DFT results

crystal & symmetry & system & functional & remark & result & observed \\
\hline
Ce1 Pt1 Sn1 & Pnma, no. 62 & - & DFT (r2SCAN) & - & bulk elastic modulus 100 GPa & - \\
Cs2PtSb2 & Cmcm & - & DFT-PBE & - & volume per atom 41 Å3/atom & - \\
Er3 La1 N2 O3 & Cmcm, no. 63 & - & DFT-PBE & 4f moments left out & net spin moment 0.0 μB per atom & - \\
Fe1 Mn1 O6 Y2 & P2$_{1}$/m, no. 11 & - & r2SCAN+U & - & net spin moment 0.0 μB per atom & - \\
As4 Cu3 La3 & R$\bar{3}$m, no. 166 & - & PET-MAD, harmonic, on a structure that the potential relaxed and DFT didn't & - & lowest Γ-point optical phonon frequency from a machine-learned potential (negative if imaginary) 28 cm^-1; ω$_{max}$(Γ) (MLIP, no LO-TO splitting) 180 cm^-1; MLIP-predicted frequency of the softest cell-doubling mode (negative for an unstable mode) -41 cm^-1; most negative phonon frequency (MLIP, 0 if no imaginary modes) -41 cm^-1; phonon ω$_{max}$ (MLIP) 180 cm^-1 & - \\
Cs2 Hg1 Sn1 & Cmcm, no. 63 & - & hybrid DFT (HSE06) & - & calculated minimum direct band gap 0.54 eV & - \\
Ni2MnGa & Fm-3m & - & DFT (r2SCAN) & - & D$_{calc}$ 8.37 g/cc; energy relative to the most stable decomposition products 11 meV per atom; cohesive energy E$_{c}$ 4.22 eV atom⁻¹; total DOS at the Fermi energy 0.81 per eV per atom & density = 8.22 g/cm³ (L2_1, single crystal, X-ray density from cell with a = 5.805 A, X-ray diffraction) \\
Cs1 Ir1 Te2 & R$\bar{3}$m, no. 166 & - & DFT-PBE & - & volume per atom 32 Å3/atom & - \\
F6 Mn1 Zn1 & R$\bar{3}$, no. 148 & - & DFT (r2SCAN) & - & E$_{form}$ -2.7 eV atom⁻¹ & - \\
Ba1 Cu2 Te2 & Pnma, no. 62 & - & r2SCAN+rVV10 & - & E$_{form}$ -0.9 eV atom⁻¹ & - \\
TlOCl & Pmmn & - & HSE06+D3 & - & calculated minimum direct band gap 2.35 eV; D$_{calc}$ 6.99 g/cc & - \\
CsNiO2 & C2/c & - & r2SCAN+U & - & max. atomic moment 0.80 Bohr magnetons; volume magnetization μ$_{0M}$ 0.00 T; min(E$_{non}$-FM) − E$_{FM}$ -1 meV per magnetic atom & - \\
Cs3 Hg1 K1 Se3 & P$\bar{6}$2c, no. 190 & - & r2SCAN+rVV10 & - & volume per atom 40 Å3/atom & - \\
Cu1 Li1 Sc2 Se4 & R3m, no. 160 & - & DFT (r2SCAN) & - & E$_{form}$ -1.6 eV atom⁻¹ & - \\
Cl1 Se1 Zr1 & P$\bar{1}$, no. 2 & - & r2SCAN+rVV10 & - & volume per atom 25 Å3/atom & - \\
B1 Li3 O3 & R$\bar{3}$c, no. 167 & no spin & DFT-PBE & - & volume per atom 8 Å3/atom & B1 Li3 O3 (P21/c): volume = 8.74 Å³/atom (diffraction) \\
F6 Rb1 Sn2 Tl1 & P1, no. 1 & - & r2SCAN+rVV10 & - & E$_{form}$ -2.5 eV atom⁻¹ & - \\
B2 Nb1 O8 Ta1 & I$\bar{4}$m2, no. 119 & - & r2SCAN+rVV10 & - & E$_{form}$ -2.9 eV atom⁻¹ & - \\
Co1 Mn1 N4 Si2 & C2, no. 5 & - & DFT (r2SCAN) & - & max. atomic moment 3.74 Bohr magnetons; volume magnetization μ$_{0M}$ 0.00 T; min(E$_{non}$-FM) − E$_{FM}$ -292 meV per magnetic atom & - \\
As2 Be2 Mg1 & P$\bar{3}$m1, no. 164 & - & r2SCAN+rVV10 & - & volume per atom 16 Å3/atom & - \\
Al1 Cl6 In1 Sn1 & Pna2$_{1}$, no. 33 & - & HSEsol & - & calculated band gap 4.5 eV & - \\
LiMnP & Fddd & - & r2SCAN+rVV10 & - & E$_{form}$ -0.7 eV atom⁻¹ & - \\
ordered K$_{0.2}$Li$_{0.8}$Br & P2$_{1}$, no. 4 & compare: mixture & RPBE against the same mixture & - & RPBE formation energy with respect to the mixture of competing phases -37 meV per atom & - \\
As4 Co1 Ru1 & P2/m, no. 10 & - & DFT (r2SCAN) & - & D$_{calc}$ 7.90 g/cc; energy relative to the most stable decomposition products 21 meV per atom; cohesive energy E$_{c}$ 4.09 eV atom⁻¹; total DOS at the Fermi energy 0.17 per eV per atom & - \\
F1 Mn1 O1 & P2$_{1}$/m, no. 11 & - & r2SCAN+rVV10 & - & max. atomic moment 3.24 Bohr magnetons; volume magnetization μ$_{0M}$ 0.00 T; min(E$_{non}$-FM) − E$_{FM}$ -52 meV per magnetic atom & - \\
LuYCl6 & Cc & - & DD-r2SCANH with spin-orbit coupling & - & offset of the lowest direct gap above the band gap computed with DD-r²SCANH 0.18 eV & - \\
CsMnO4 & I41/amd & - & hybrid DFT (HSE06) & - & calculated minimum direct band gap 3.41 eV & - \\
Ga2 Ni1 Tb1 & Cmcm, no. 63 & - & DFT-PBE & 4f moments left out & net spin moment 0.0 μB per atom & - \\
In2 Nb1 Sn3 Th3 & Cmcm, no. 63 & - & DFT (r2SCAN) & - & E$_{form}$ -0.5 eV atom⁻¹ & - \\
AlHAsO4(OH) & Cm & - & r2SCAN+rVV10 & - & E$_{form}$ -1.7 eV atom⁻¹ & - \\
Co2 Hf1 Ta1 Te2 & R3m, no. 160 & - & r2SCAN+rVV10 & - & net spin moment 0.0 μB per atom & - \\
Cl6 Cr1 Cs2 Hg1 & I4/mmm, no. 139 & - & r2SCAN+U+rVV10 & - & max. atomic moment 3.36 Bohr magnetons; volume magnetization μ$_{0M}$ 0.00 T; min(E$_{non}$-FM) − E$_{FM}$ -3 meV per magnetic atom & - \\